DFT results

We ran rev-vdW-DF2 on KScTeSe [P1, no. 1] and found that its volume is 28.8 Å³/atom.
When AlB5N6 [P3m1, no. 156] (+1.5% biaxial strain in the (0001) plane) is calculated with PBEsol, the volume is 6.8 Å³/atom.
When Zn2HgSe3 [I212121, no. 24] is calculated with LDA, the volume is 21.3 Å³/atom.
When MgCd3S4 [C2/m, no. 12] is calculated with HSE06, the volume is 19.6 Å³/atom.
We ran AM05 on orthorhombic tin monosulfide [Pnma, no. 62] (+3% biaxial strain in the (001) plane) and found that its volume is 24.5 Å³/atom. In experiments on unstrained SnS (Pnma), the volume is 24.54 Å³/atom (diffraction).
When WMoRu5Cu [Amm2, no. 38] is calculated with r2SCAN, the volume is 13.8 Å³/atom.
We ran r2SCAN on Y4Hf3ZrP4 [C2/m, no. 12] and found that its volume is 20.7 Å³/atom.
When GeClBr [C2/m, no. 12] is calculated with r²SCAN+rVV10, the volume is 28.9 Å³/atom.
When Zn5Se3STe [Cm] (+2% biaxial strain in the (001) plane) is calculated with Stillinger-Weber (force field), the volume is 23.8 Å³/atom.
We ran mBEEF on Li2YO6I [R-3, no. 148] (at 4 GPa) and found that its volume is 11.2 Å³/atom.
We ran Stillinger-Weber (force field) on CdZnSe2 [R3m, no. 160] (+1% biaxial strain in the (0001) plane) and found that its volume is 25.4 Å³/atom.
When InBNP [Pmc21] is calculated with PBEsol, the volume is 13.6 Å³/atom.